Simulation summary

When Li2IrO3 (C2/m) is measured, the highest zone-centre phonon is 640 cm⁻¹ (powder, micro-Raman). rVV10 gives honeycomb Li₂IrO₃ (remark: without LO-TO splitting) a top zone-centre optical mode of 575 cm⁻¹.